Pt-Al compound Pt2Al3 (P-3m1), (01-11) face; r2SCAN; adsorption energy E_ads of O at the r2SCAN level: -0.30 eV; CO adsorption energy (r2SCAN): -0.94 eV; difference in adsorption energy (O minus CO) at the r2SCAN level: 0.634 eV
K2NaFeO3 (Cmme), (101) surface; r2SCAN; E_surf: 0.7 J m-2
ZrW2O8 (P-3m1); r2SCAN+rVV10; volume: 15 Å3/atom [experiment: ZrW2O8 (P213): volume = 17.44 Å³/atom (diffraction)]
lutetium zirconium oxide (Lu4Zr3O12) (P-1); r2SCAN; enthalpy of formation: -3.8 eV per atom
scandium hafnium nitride (Sc4HfN4) (R-3m), (10-14) face; LDA; electron work function: 2.8 eV
magnesium zirconium nitride (MgZr3N) (Pmn21); r2SCAN; rigidity modulus: 53 GPa; tensile modulus: 137 GPa
MoP (P-6m2), (0001) surface; RPBE; hydrogen adsorption energy calculated with the RPBE functional: -0.49 eV
tin vanadium oxide (Sn7VO16) (C2); r2SCANh; computed E_gap: 2.1 eV
Sc-Mo compound Sc2Mo (P4/nmm); r2SCAN (remark: the magnetic order is undecided); net magnetic moment μ: 0.2 μ_B/atom
Ga2TeSe (P-6m2); the study of doping limits (r2SCAN+rVV10, against HSE06's band edges); p-type Fermi level limit above E_v: -0.84 eV
Fe7Co2 (P-3m1); r2SCAN; formation energy of the most stable exchange antisite pair: -0.14 eV
Cs6SI4 (R-3c), (13-41) face; r2SCAN+rVV10; E_surf: 0.2 J m-2
Li-Ir-Sn compound LiIrSn2 (Cmcm); r2SCAN; computed E_gap: 0.0 eV
Sr4Ti3O10 (I4/mmm), Si on Ti's site; r2SCAN, against HSE06's band edges; donor CTL below the CB minimum: 2.58 eV; deepest defect energy level (above the VBM or below the CBM, whichever is closer): 0.78 eV
barium strontium lead fluoride (BaSr2PbF8) (R-3m), (10-14) face; r2SCAN; E_surf: 0.3 J m-2
Ti-Zn-Al compound TiZnAl2 (P4/mmm), (1 0 1) face; r2SCAN+rVV10; electron work function: 4.2 eV
LiRu3Al4 (Pmmm); r2SCAN; enthalpy of formation: -0.6 eV per atom
platinum germanide (Pt2Ge3) (Pnma), temperature: 1200; PET-MAD, by classical dynamics; average coefficient of linear thermal expansion between 300 K and 1200 K from MD simulations using a universal machine-learning potential: 12.1 ppm/K
Dy-Ga-Al compound DyGaAl (P-6m2); r2SCAN; enthalpy of formation: -0.7 eV per atom
calcium-ferrite-type CaGa2O4 (Pnma); r2SCAN; ρ_calc: 5.63 g/cc; decomposition energy ΔE_d (compound minus competing phases): 8 meV atom⁻¹; crystal binding energy relative to isolated atoms: 5.18 eV per atom
lanthanum aluminum carbide (La3AlC3) (P21/c); r2SCAN; enthalpy of formation: -0.2 eV per atom
HoInGe2O7 (C2); HSE06; volume: 13 Å3/atom
holmium cobalt carbide (HoCoC) (P42/mmc); r2SCAN (remark: 4f moments left out); net magnetic moment μ: 0.0 μ_B/atom
Si19Te8 (R3c), antimony-on-tellurium substitution; the study of a defect (r2SCAN, against HSE06's band edges); defect formation energy E_f (E_F at midgap, most favorable chemical potentials): 0.25 eV